Calculated properties

YPtCu4 in F-43m by DFT (PBEsol) (remark: without LO-TO splitting) → ω_max(Γ) 325 1/cm
AlNbC2 in P3m1 by PET-OMat-S (machine-learned potential) (remark: without LO-TO splitting) → ω_max(Γ) 730 1/cm
trigonal Te in P3221, -0.75% biaxial strain in the (0001) plane by PET-OMat-S+D3(BJ) (machine-learned potential) (remark: without LO-TO splitting) → ω_max(Γ) 134 1/cm; vs observed: unstrained Te (hexagonal (trigonal) tellurium, P3121): highest zone-centre phonon = 141.1 cm⁻¹ (Raman)
rock-salt AgF, uniaxial [001] strain of +2.4%, laterally clamped by DFT (LDA) (remark: without LO-TO splitting) → ω_max(Γ) 213 1/cm; vs observed: unstrained AgF (NaCl structure, Fm-3m): zone-centre TO phonon = 5.1 THz
SrReO3 in P6_3mc by MACE-MPA-0 (machine-learned potential) (remark: doubtful: it relaxed to a cell whose proportions differ from the given one's by over 8%; without LO-TO splitting) → ω_max(Γ) 652 1/cm
B2 NiAl, +0.75% equibiaxial strain in (001) by DFT (PBEsol) (remark: without LO-TO splitting) → ω_max(Γ) 301 1/cm
rock-salt CaTe in Fm-3m, +2% uniaxial strain along [001] by PET-MAD-S 1.6 (machine-learned potential) (remark: without LO-TO splitting) → ω_max(Γ) 162 1/cm
Hg2PI in P3m1 by SevenNet-0 (machine-learned potential) (remark: without LO-TO splitting) → ω_max(Γ) 138 1/cm